- W2S3Se, sheet: rSCAN (remark: doubtful) ionization potential 6.0 eV
- Sn2GePb (space group P3m1): SCAN calculated bandgap 0.0 eV
- h-BN (space group P63/mmc), +1% biaxial strain in the (0001) plane: rev-vdW-DF2 out-of-plane strain normal to (0001) 0.168 %
- Ag3Cu3Sn2 (space group Pm), -0.8% uniaxial strain along [001]: PET-OMat-S (machine-learned potential) mean atomic volume 17 Å3/atom
- PdPt₃ (space group #166): EAM (force field) (remark: without LO-TO splitting) highest optical phonon frequency at Γ 184 cm⁻¹
- InY₂AlN₄ (space group #115), +1% uniaxial strain along [100]: HSE06@PBE calculated lowest direct bandgap 1.805 eV
- cubic perovskite CsHgF₃, +2.4% biaxial strain in the (001) plane: PBEsol strain energy Es 5.715 meV per atom, mean in-plane stress σ∥ (positive = tensile) 2.203 GPa
- Ti2Ag (space group P63/mmc), on the lattice of Ti2Ga: PBE mean density of states in a window of roughly ±0.2 eV centred on EF 1.333 states/eV per atom, spin polarisation near the Fermi level 11.96 %, maximum spin magnetic moment on a single atom 0.730 μ_B, intraband plasma frequency ωp (isotropic average) 3.459 eV, in-plane Drude plasma frequency 2.483 eV, Drude ħω_p (c-axis component) 4.854 eV
- HfTiVN₃ (space group #164): optB88-vdW mean density of states in a window of roughly ±0.4 eV centred on EF 0.561 states/eV per atom
- HfSnGeSiO₈ (space group #47): PBEsol lattice parameter along the a axis 3.001 Å, cell parameter along the b axis 6.512 Å, c lattice constant 6.564 Å, ρ 6.807 g cm⁻³, average nearest-neighbor distance 1.928 Å
- W₄S₃Se₅ (space group #8), -1.5% biaxial strain in the (100) plane: LDA (remark: doubtful) me* 0.43 mₑ
- TiSnSe₄, 2D sheet: HSE06 (remark: doubtful: this k-mesh is coarse for a metal) workfunction 5.8 eV
- K₄InTaCl₁₂ (space group #166): PBEsol (remark: doubtful) mh* (harmonic average over directions) 2.339 mₑ
- GeSnO₄ (space group #216): r2SCAN (remark: doubtful: it includes the strain energy of another functional's geometry) formation energy -1.5 eV/atom
- A-La₂O₃: PET-OMAD-S (machine-learned potential) (remark: doubtful: it relaxed to a cell whose proportions differ from the given one's by over 8%) mean atomic volume 16 Å3/atom; vs measured: La2O3 (Ia-3): volume = 18.62 Å³/atom (diffraction)
- InAlPAs (space group #160): HSE06@PBE calculated lowest direct bandgap 1.505 eV
- La5AlO9 (space group R3): HSE06 calculated bandgap 5.5 eV
- Hf₂N₂S (space group #194): PET-OMAD-S (machine-learned potential) formation energy -1.9 eV/atom
- WMoSe₄, 2D sheet, +1% biaxial strain in its plane: GFN1-xTB (tight binding) me* 0.54 mₑ
- Ge₂N₂O (space group #36), +2% biaxial strain in the (001) plane: PET-OMAD-S (machine-learned potential) mean atomic volume 14 Å3/atom; vs measured: unstrained Ge2N2O (Cmc21): volume = 13.68 Å³/atom (diffraction)
- GaAl (space group R-3m), +1.5% biaxial strain in the (10-10) plane: PBE (remark: doubtful) strain energy Es 0.537 meV per atom, mean in-plane stress σ∥ (positive = tensile) 0.225 GPa
- Ta2NbN3 (space group P-6), +0.5% biaxial strain in the (0001) plane: PBEsol mean density of states in a window of roughly ±0.2 eV centred on EF 0.106 states/eV per atom, strain energy Es 1.128 meV per atom, mean in-plane stress σ∥ (positive = tensile) 3.401 GPa
- Pt3TeSSe4, sheet, +0.8% uniaxial strain along a shortest lattice vector: PBEsol calculated lowest direct bandgap 1.179 eV
- Ca₂SO (space group #123): PBE (remark: doubtful: it includes the strain energy of another functional's geometry) formation energy -2.3 eV/atom
- Ni₃Cu (space group #139): PET-OMat-S (machine-learned potential) mean atomic volume 11 Å3/atom
- Zr3GeO8 (space group C2/m), on the lattice of Sn3GeO8: PBE average nearest-neighbor distance 1.983 Å, mean distance d_avg of the 6 nearest atoms from the Zr site 2.093 Å
- NdOBr (space group #67), -0.75% uniaxial strain along [100]: PBEsol maximum spin magnetic moment on a single atom 2.830 μ_B, strain energy Es 0.311 meV per atom, σ (uniaxial, tension positive) -0.807 GPa
- AlBP₂ (space group #115): SevenNet-0 (machine-learned potential) formation energy -0.3 eV/atom
- hexagonal Li₃P, +3% biaxial strain in the (0001) plane, other dimensions held: HSE03 calculated bandgap 1.3 eV
- InGaZnO4 (space group R3m), +1% uniaxial strain along [11-20]: PBEsol me* 0.18 mₑ; vs measured: unstrained InGaZnO4 (amorphous): electron mass = 0.34 m_e
- BaAl₄ (space group #139), -3% biaxial strain in the (100) plane: PBEsol mean density of states in a window of roughly ±0.2 eV centred on EF 0.282 states/eV per atom
- 1T-TaSe₂: LDA mean atomic volume 21 Å3/atom; vs measured: TaSe2 (P63/mmc): volume = 21.75 Å³/atom (diffraction)